Computed values

| crystal | space group | case | experiment | functional | volume [Å³ per atom] |
|---|---|---|---|---|---|
| LiCuMn2N2 | Pm | - | - | r2SCAN | 11.0 |
| Fe$_{3}$Rh$_{5}$ | Im$\bar{3}$m, cubic | - | - | r2SCAN | 13.7 |
| Ag$_{2}$BrI | P3m1, trigonal | - | - | r2SCAN+rVV10 | 32.1 |
| K$_{2}$P$_{4}$Pt | C2/m, monoclinic | - | - | r2SCAN | 23.6 |
| H$_{2}$La$_{2}$O$_{2}$Pd | I4/mmm, tetragonal | - | - | r2SCAN | 16.0 |
| NiScSi | Pnma, orthorhombic | - | volume = 14.81 Å³/atom (diffraction) | PBE | 15.0 |
| BBe$_{2}$BrO$_{3}$ | C2, monoclinic | - | - | r2SCAN+rVV10 | 13.2 |
| Cl$_{6}$CrRu | P$\bar{3}$1m, trigonal | - | - | r2SCAN+U | 25.6 |
| GeO$_{6}$ThTi | Cm, monoclinic | - | - | r2SCAN | 12.7 |
| HNaO$_{2}$Sr | P4/nmm, tetragonal | - | - | r2SCAN+rVV10 | 13.8 |
| BHf$_{3}$N | R$\bar{3}$m, rhombohedral | - | - | r2SCAN | 14.3 |
| KCoCrF6 | F-43m | - | - | r2SCAN | 13.6 |
| Ba$_{2}$MnO$_{6}$Pb | Fm$\bar{3}$m, cubic | - | - | PBE | 14.1 |
| AgIMnSe | Cc, monoclinic | - | - | r2SCAN | 30.1 |
| AlFeSc$_{2}$Si | Imm2, orthorhombic | - | - | r2SCAN | 17.4 |
| CsRhMo2Te6 | P-1 | - | - | r2SCAN+rVV10 | 33.4 |
| AuCu$_{3}$F$_{12}$K$_{3}$ | C2/c, monoclinic | - | - | r2SCAN | 14.8 |
| Cs$_{3}$Sb | Pm$\bar{3}$m, cubic | - | - | r2SCAN+rVV10 | 108.6 |
| Bi$_{2}$Br$_{7}$Cs | P$\bar{1}$, triclinic | - | - | HSEsol | 37.1 |
| Cl$_{6}$K$_{2}$Mo | I4/mmm, tetragonal | - | Cl6K2Mo (Fm-3m): volume = 26.55 Å³/atom (diffraction) | r2SCAN+U+rVV10 | 25.9 |
| rock salt BrCu | - | - | BrCu (F-43m): volume = 23.09 Å³/atom (diffraction) | r2SCAN+D4 | 18.9 |
| Ni$_{3}$Y$_{2}$ | Cmce, orthorhombic | - | - | r2SCAN | 17.3 |
| MgSn2 | Immm | - | - | PBE | 25.6 |
| BaN$_{2}$Sn | I$\bar{4}$2d, tetragonal | - | - | r2SCAN | 18.5 |
| cotunnite-type BaCl$_{2}$ | - | - | volume = 29.24 Å³/atom (diffraction) | r2SCAN | 29.6 |
| CuSbTe$_{2}$Ti | P$\bar{3}$m1, trigonal | - | - | r2SCAN+D4 | 25.0 |
| F$_{4}$MnRb | R$\bar{3}$, rhombohedral | - | F4MnRb (P21/c): volume = 15.33 Å³/atom (293 K, diffraction) | r2SCAN+U | 16.2 |
| Bi$_{2}$Se$_{3}$ | R$\bar{3}$c, rhombohedral | without spin polarization | Bi2Se3 (R-3m): volume = 28.38 Å³/atom (diffraction) | r2SCAN+rVV10 | 30.9 |
| KNbO3 | P4mm | - | volume = 12.98 Å³/atom (diffraction) | r2SCAN | 13.0 |
| Co$_{2}$Mn$_{2}$S$_{5}$Zn | P3m1, trigonal | - | - | r2SCAN+rVV10 | 19.4 |
| GaAlO3 | R3c | - | - | r2SCAN | 9.0 |
| Br$_{10}$Pb$_{7}$S$_{2}$ | Pm, monoclinic | - | - | r2SCAN+rVV10 | 29.4 |